Task: estimate the r2SCAN meta-GGA result for tetragonal Sr2ZrSnO6 [P4/mmm] (remark: doubtful: it includes the strain energy of another functional's geometry).
Answer: formation enthalpy -3.1 eV/atom

Q: What does DFT (PBE) give for monoclinic Ta5NbN6 [Cm] (uniaxial [010] strain of -1%)?
A: The largest N–ligand distance in the first coordination shell is 2.181 Å and the mean ε_trans is 0.232 %.

Task: estimate the DFT (PBEsol) result for rhombohedral Ga2Al2AsSb3 [R3m].
Answer: elastic tensor component C33 112.2 GPa, elastic tensor component C44 28.13 GPa, Poisson's ratio (Voigt–Reuss–Hill average) 0.260, empirical-model Hv 4.861 GPa, longitudinal sound speed in the polycrystalline material 4.536 km/s and polycrystalline shear wave velocity 2.582 km/s

Q: What does DFT (PBE) give for monoclinic SrAg4PbO4 [C2] ((010) in-plane biaxial strain of +3%)?
A: The largest Ag–ligand distance in the first coordination shell is 2.124 Å and the strain perpendicular to the (010) plane is -4.640 %.

Q: What does PBE+U give for orthorhombic K3Mn2O4 [Fddd]?
A: The formation enthalpy is -1.8 eV/atom.

Task: estimate the PBE+SOC result for trigonal Ga2NP [P3m1].
Answer: V/N 16 Å³/atom

Task: estimate the DFT-LDA result for In3Al3PAs5 [Cm] (-4.5% uniaxial strain along [001], other dimensions held).
Answer: electron effective mass 0.07 mₑ

Experimentally, In2O3 (R-3c) has a volume of 12.61 Å³/atom (diffraction).
Task: estimate the DFT-LDA result for In2O3 [Pbcn].
Answer: V/N 12 Å³/atom